FeNi5Ga2 (I4/mmm)
functional: DFT-r2SCAN
volume: 11 Å^3/atom

BaMg2S3 (Immm)
functional: evGW@r²SCAN
calculated band gap: 3.9 eV

CSe2 (Cmce), at a pressure of 3 GPa
functional: HSE06+D3
remark: without LO-TO splitting
highest Γ-point phonon frequency: 1333 cm⁻¹

FePt2Ni (P4/mmm), under uniaxial strain of -2.25% in the [001] direction
functional: r²SCAN+SOC
average DOS within approximately ±0.2 eV of the Fermi level: 0.611 states/eV per atom
largest atomic spin magnetic moment: 3.425 μB
magnitude of the largest atomic orbital magnetic moment: 0.073 μB

Cd6S2TeSe3 (Cm)
functional: PET-MAD-S 1.6 (machine-learned potential)
Hill shear modulus: 15.04 GPa
modulus of elasticity (Hill average): 40.93 GPa
highest zone-center phonon frequency of the computed cell: 266.2 cm⁻¹
enthalpy of mixing ΔH_mix from the P3m1 end members Cd3STe2 and Cd3SSe2: 5.243 meV/atom
νH: 0.361
longitudinal wave velocity of the polycrystalline aggregate: 3.597 km/s

Al2GaSb3 (R3)
functional: DFT-HSE06
calculated direct band gap: 1.099 eV

NiMgGa (Amm2)
functional: PET-OMat-S (machine-learned potential)
remark: without LO-TO splitting
highest Γ-point phonon frequency: 347 cm⁻¹

In3GaP4 (P3m1)
functional: DFT-r2SCAN
length of lattice vector a: 4.086 Å
lattice parameter c: 13.49 Å
ρ_calc: 4.581 g/cc
average distance from each atom to its closest neighbor: 2.481 Å

BiSb3Te6 (Cm)
functional: r²SCAN+D3(BJ)
ρ_calc: 6.603 g/cc
average distance from each atom to its closest neighbor: 3.026 Å
length of lattice vector a: 21.35 Å
b lattice parameter: 4.287 Å
lattice parameter c: 7.414 Å
β (conventional cell): 96.66 °

K4Au4SeS3 (Pm)
functional: r²SCAN+SOC
formation energy: -0.9 eV atom⁻¹

WB2 (Pmmn)
functional: BEEF-vdW
volume: 10 Å^3/atom
lab value: WB2 (P6/mmm): volume 8.03 Å³/atom (diffraction)

NbPd2Pt (P4/mmm)
functional: DFT (LDA)
formation energy: -0.4 eV atom⁻¹

orthorhombic InVO4, applied [010]–[001] shear of +2.25%
functional: DFT-HSE06
calculated band gap: 4.8 eV

RbAgAu2Se2 (C2/m)
functional: DFT (LDA)
formation energy: -0.4 eV atom⁻¹

InAuSb2 (Pmm2), cell parameters taken from InGaSb2
functional: DFT-HSE06
remark: doubtful: the cells may differ in a second way, such as a distortion that only some of them made, so their differences needn't come from the stated change; without LO-TO splitting
highest Γ-point phonon frequency: 122 cm⁻¹

SrCO3 (C2/m)
functional: SevenNet-0 (machine-learned potential)
volume: 14 Å^3/atom
lab value: SrCO3 (Pnma): volume 12.95 Å³/atom (diffraction)

Zr3TiTa4Si4 (I4mm)
functional: DFT-r2SCAN
average DOS within approximately ±0.4 eV of the Fermi level: 0.418 states/eV per atom
highest zone-center phonon frequency of the computed cell: 369.8 cm⁻¹
enthalpy of mixing ΔH_mix from the P4/nmm end members ZrTaSi and TiTaSi: 12.79 meV/atom

MgZn3S2Se2 (R3m), +1% strain along [0001], no Poisson relaxation
functional: MACE-MPA-0 (machine-learned potential)
energy difference ΔE with respect to the unstrained lattice: 0.782 meV/atom
stress along the uniaxial loading direction (positive for tension): 1.092 GPa

Ruddlesden-Popper Ba2SnO4 (I4/mmm)
functional: DFT-PBEsol
lowest zone-centre optic mode frequency (negative when imaginary): 86.72 cm⁻¹
average high-frequency dielectric constant: 4.399
long-wavelength refractive index n∞ averaged over polarisation directions: 2.097
signed birefringence (nε − nω): 0.037

Cu3InAl2 (P4/mmm)
functional: r²SCAN+rVV10
average DOS within approximately ±0.2 eV of the Fermi level: 0.269 states/eV per atom

chalcopyrite CuGaSe2 (I-42d), under biaxial strain of +1% in the (100) plane
functional: PET-OMat-S (machine-learned potential)
volume: 23 Å^3/atom
lab value: unstrained CuGaSe2 (I-42d): volume 21.76 Å³/atom (293 K, diffraction)

K3Bi3Te2SSe3 (Cm)
functional: DFT-r2SCAN
remark: without LO-TO splitting
highest Γ-point phonon frequency: 197 cm⁻¹

PbSb2O6-type SrSb2O6
functional: DFT-r2SCAN
mean phonon thermal conductivity κph at a temperature of 300 K: 10.58 W/m·K
phonon thermal conductivity perpendicular to the c-axis at 300 K: 13.36 W/m·K
lattice thermal conductivity κL along c at 300 K: 5.040 W/m·K
orientation-averaged phonon thermal conductivity at 300 K for isotopically pure material: 10.65 W/m·K

Lu2S3 (P21/m)
functional: PBEsol+D3(BJ)
calculated band gap: 1.9 eV
lab value: Lu2S3 (R-3c): band gap 3.2 eV

KLi2AcAs2 (C2/m)
functional: DFT-HSE06
volume: 26 Å^3/atom

InGaTe2 (P3m1)
functional: HSE12s
calculated band gap: 1.0 eV

Cd5HgSe4Te2 (P3m1), under uniaxial strain of +4.5% in the [11-20] direction
functional: DFT-PBEsol
energy difference ΔE with respect to the unstrained lattice: 6.703 meV/atom
stress along the uniaxial loading direction (positive for tension): 1.619 GPa

MnCo2Al (Fm-3m), +1.6% biaxial strain in the (001) plane, other dimensions held
functional: MACE-MPA-0 (machine-learned potential)
remark: without LO-TO splitting
highest Γ-point phonon frequency: 308 cm⁻¹

Ba2AgSbO6 (I4/m)
functional: DFT-PBEsol
Hill shear modulus: 38.58 GPa
modulus of elasticity (Hill average): 103.7 GPa
C11: 206.6 GPa
C12: 88.48 GPa
C13: 81.97 GPa

Ba2AuCuAl6 (R-3m)
functional: DFT (LDA)
average DOS within approximately ±0.2 eV of the Fermi level: 0.354 states/eV per atom

LaAgIn2 (R3m)
functional: PET-OMAD-S (machine-learned potential)
formation energy: -0.3 eV atom⁻¹

La6CuAuGa4 (I4/mmm)
functional: DFT-r2SCAN
formation energy: -0.6 eV atom⁻¹